DFT results

crystal; space group; case; theory; remark; result; expt.
Au1 Cu1(0 1 0) slab; C2/m; 13.7 Å thick film; PET-MAD-S 1.6 (machine-learned potential); -; surface energy per unit area 1.32 J/m²; -
Si2N2O; Cmc21; Al substituting for Si, 1 in 12; DFT-PBEsol; -; "computed max. energy gap near E_F 4.812 eV; computed E_gap (HOMO-LUMO) 0.000 eV"; -
InGaS3; C2/m; -; DFT (LDA); doubtful; directional harmonic mean hole mass ⟨1/m_h*⟩⁻¹ 1.079 m₀; -
Al3 O6 Sc1; Cm; neutral vacancy on the oxygen sublattice (V_{O}) (next to 3 Al and 1 Sc), supercell size: 30 atoms, reference: pure elements; DFT-PBEsol; -; defect formation energy 6.59 eV; -
C1 N1 Nb1 Ti1(11-20) slab; R3m; 9.2 Å thick film; DFT-PBEsol; -; N(E) within ~0.2 eV of E_F 0.363 states/eV per atom; -
rock-salt NaF; Fm-3m; -; revPBE; -; bulk modulus 38 GPa; bulk modulus = 51.4 GPa (4.2 K)
Hg1 Te2 Zn1; R3m; -; PET-OMAD-S (machine-learned potential); -; formation enthalpy -0.25 eV atom⁻¹; -
C1 Ge5 Si6; P3m1; -; DFT-PBEsol; -; N(E) within ~0.4 eV of E_F 0.086 states/eV per atom; -
C1 Ge4 Sn1(11-20) slab; P3m1; 7.7 Å thick film; DFT-PBEsol; -; surface energy per unit area 0.46 J/m²; -
Br3 Cl1 K4; Im-3m; -; PET-OMat-S (machine-learned potential); -; bulk modulus 16 GPa; -
MnP-type PdSi; Pnma; (001) surface, 9.1 Å film; DFT-PBE; -; computed E_g 0.00 eV; bulk PdSi (B31, Pnma): band gap = 0 eV (a metal, no gap)
Ga2 Mn1 Ti1(1 1 0) slab; Pmmm; 6.6 Å thick film; DFT-PBEsol; -; surface energy per unit area 1.46 J/m²; -
Al6 Ta1 Ti1; P4/mmm; -; DFT-r2SCAN; -; N(E) within ~0.4 eV of E_F 0.291 states/eV per atom; -
vacancy-ordered double perovskite Cs2SnCl6; Fm-3m; Ba substituting for Cs, 1 in 8; RPBE; doubtful: it includes the strain energy of another functional's geometry; substitution energy E_sub -1.27 eV; -
Co1 Cr1 Ir1 Pb1; F-43m; -; PET-OMat-S (machine-learned potential); -; cell volume per atom 15.7 Å³ per atom; -
Nb1 Se2 Te2 W1; P-6m2; -; PBE+D3(BJ); -; "a-axis lattice constant 3.457 angstrom; c lattice constant 12.95 angstrom"; -
Br6 Cs1 Rb1 Sn1; F-43m; -; revPBE; -; "computed max. energy gap near E_F 2.400 eV; computed E_gap (HOMO-LUMO) 1.383 eV"; -
Cd2 S1 Te1; P-4m2; -; Stillinger-Weber (force field); -; "highest Gamma-point phonon wavenumber of the calculated cell 362.5 cm-1; E_mix (ref. CdTe and CdS, both F-43m) 37.15 meV/atom"; -
Ir1 Pt1 Si2; P2₁/m; arsenic-on-silicon substitution (As_{Si}) (6-fold site), 1 of 16 replaced; DFT-PBEsol; -; N(E) within ~0.4 eV of E_F 0.174 states/eV per atom; -
CaMnBi2; P4/nmm; (100) surface, 9.0 Å film; DFT-PBEsol; not the ground state; "mean nearest-neighbour distance 2.837 angstrom; film thickness t from the outermost nuclear positions 7.118 angstrom; minimum interatomic distance 2.585 angstrom"; -
Bi2 Sb2 Se1 Te5; Cm; arsenic-on-bismuth substitution (As_{Bi}) (site 1 of 2), 1 of 6 replaced; DFT-HSE06; -; "computed max. energy gap near E_F 0.309 eV; computed E_gap (HOMO-LUMO) 0.309 eV"; -
Mg3FeF8; Cmmm; neutral F vacancy (site 3 of 3), 24-atom cell; DFT-r2SCAN; -; "net magnetic moment of the simulation cell (spin only) 7 Bohr magnetons; highest spin magnetic moment among all atomic sites 3.619 Bohr magnetons"; -
Mo1 Nb1 Se2 Te2; P-6m2; -; DFT-r2SCAN; doubtful; N(E) within ~0.4 eV of E_F 0.476 states/eV per atom; -
Co1 Ni1 O6 Ti2; R3; neutral vacancy on the titanium sublattice (V_{Ti}) (site 2 of 2), supercell size: 40 atoms, reference: pure elements; r2SCAN+rVV10; "not the ground state; doubtful: it includes the strain energy of another functional's geometry"; defect formation energy 9.40 eV; -